When ordered Mg₀.₈Zn₀.₂O in I4/m is calculated with rigid-ion Morse (force field) (remark: without LO-TO splitting), the maximum zone-center phonon frequency (no LO-TO splitting) is 609 cm^-1. We ran rVV10 on TiMnTe4 in P-3m1 (at 2 GPa) (remark: without LO-TO splitting) and found that its maximum zone-center phonon frequency (no LO-TO splitting) is 272 cm^-1. We ran PET-OMat-S (machine-learned potential) on Zr₂N in I4₁/amd (ε_biax = +3% in the (001) plane) (remark: without LO-TO splitting) and found that its maximum zone-center phonon frequency (no LO-TO splitting) is 531 cm^-1. We ran DFT-r2SCAN on Ba₂RuZnO₆ in Fm-3m ([111] axis strained uniaxially by -2%) (remark: not the ground state; without LO-TO splitting) and found that its maximum zone-center phonon frequency (no LO-TO splitting) is 723 cm^-1. We ran DFT-PBEsol on Cr₃Ru in Immm (remark: without LO-TO splitting) and found that its maximum zone-center phonon frequency (no LO-TO splitting) is 295 cm^-1. We ran rVV10 on TiSn₂Te₆ in P-31m (remark: doubtful: it relaxed to a cell whose proportions differ from the given one's by over 8%; without LO-TO splitting) and found that its maximum zone-center phonon frequency (no LO-TO splitting) is 203 cm^-1. We ran DFT-r2SCAN on MnIrCu₂ in I4/mmm (remark: without LO-TO splitting) and found that its maximum zone-center phonon frequency (no LO-TO splitting) is 247 cm^-1. We ran HISS on LiZn₂InSe₄ in I-42m (remark: without LO-TO splitting) and found that its maximum zone-center phonon frequency (no LO-TO splitting) is 378 cm^-1. We ran PET-OMAD-S (machine-learned potential) on CsCuS in P63/mmc (remark: without LO-TO splitting) and found that its maximum zone-center phonon frequency (no LO-TO splitting) is 245 cm^-1. When Mn₂SnSe₄ in Cmmm is calculated with DFT-r2SCAN (remark: without LO-TO splitting), the maximum zone-center phonon frequency (no LO-TO splitting) is 231 cm^-1. When cubic calcium metasilicate perovskite ((110) in-plane biaxial strain of +4.5%, no out-of-plane cell relaxation) is calculated with CHGNet 0.3.0+D3(BJ) (machine-learned potential) (remark: without LO-TO splitting), the maximum zone-center phonon frequency (no LO-TO splitting) is 633 cm^-1. We ran DFT-PBEsol on CoCu₄In in F-43m (remark: not the ground state; without LO-TO splitting) and found that its maximum zone-center phonon frequency (no LO-TO splitting) is 375 cm^-1. We ran DFT-r2SCAN on BeCd₂ZnTe₄ in R3m (remark: without LO-TO splitting) and found that its maximum zone-center phonon frequency (no LO-TO splitting) is 463 cm^-1. When In₃Al₃P₂Sb₄ in P3m1 is calculated with DFT-r2SCAN (remark: without LO-TO splitting), the maximum zone-center phonon frequency (no LO-TO splitting) is 418 cm^-1. When ε-indium monoselenide ([0001] axis strained uniaxially by -2%) is calculated with r2SCAN+D3(BJ) (remark: without LO-TO splitting), the maximum zone-center phonon frequency (no LO-TO splitting) is 229 cm^-1. Experimentally, unstrained InSe (P-6m2) has a highest zone-centre phonon of 226 cm⁻¹ (Raman scattering). We ran rVV10 on bismuth selenobromide in P2₁/m (remark: without LO-TO splitting) and found that its maximum zone-center phonon frequency (no LO-TO splitting) is 171 cm^-1. Measurements on BiSeBr (Pnma) find a highest zone-centre phonon of 180 cm⁻¹ (film, Raman). When BaPt₄In in F-43m is calculated with PET-OMat-S (machine-learned potential) (remark: without LO-TO splitting), the maximum zone-center phonon frequency (no LO-TO splitting) is 179 cm^-1. When TiMo₂AlC₂ in P6₃/mmc is calculated with DFT-HSE06 (remark: without LO-TO splitting), the maximum zone-center phonon frequency (no LO-TO splitting) is 759 cm^-1. In the lab, it shows a highest zone-centre phonon of 704.2 cm⁻¹ (powder, Raman). When ordered CdGe₀.₅Si₀.₅N₂ in I-4 is calculated with DFT-r2SCAN (remark: without LO-TO splitting), the maximum zone-center phonon frequency (no LO-TO splitting) is 857 cm^-1. When SnZrCl6 in R-3 is calculated with PET-MAD-S 1.6 (machine-learned potential) (remark: without LO-TO splitting), the maximum zone-center phonon frequency (no LO-TO splitting) is 323 cm^-1. We ran MACE-MPA-0 (machine-learned potential) on 15R-silicon carbide (ε_biax = +0.8% in the (11-20) plane) (remark: without LO-TO splitting) and found that its maximum zone-center phonon frequency (no LO-TO splitting) is 847 cm^-1. Experimentally, unstrained SiC (15R, R3m) has a highest zone-centre phonon of 965 cm⁻¹ (Raman). When ordered Hg₀.₂₅Zn₀.₇₅Se in P-43m is calculated with DFT-HSE06 (remark: without LO-TO splitting), the maximum zone-center phonon frequency (no LO-TO splitting) is 204 cm^-1. When Ta₂Co in I4/mcm (ε_biax = +1% in the (110) plane) is calculated with DFT-HSE06 (remark: without LO-TO splitting), the maximum zone-center phonon frequency (no LO-TO splitting) is 317 cm^-1. We ran DFT-r2SCAN on Ag₂MgSnS₃Se in Cm (remark: without LO-TO splitting) and found that its maximum zone-center phonon frequency (no LO-TO splitting) is 338 cm^-1.